Crystal & Space group & Theory & Bulk elastic modulus [GPa] & measured \\
\hline
NaCl (sodium chloride) & No. 216 & r2SCAN & 19 & NaCl (Fm-3m): bulk modulus 25.1 GPa \\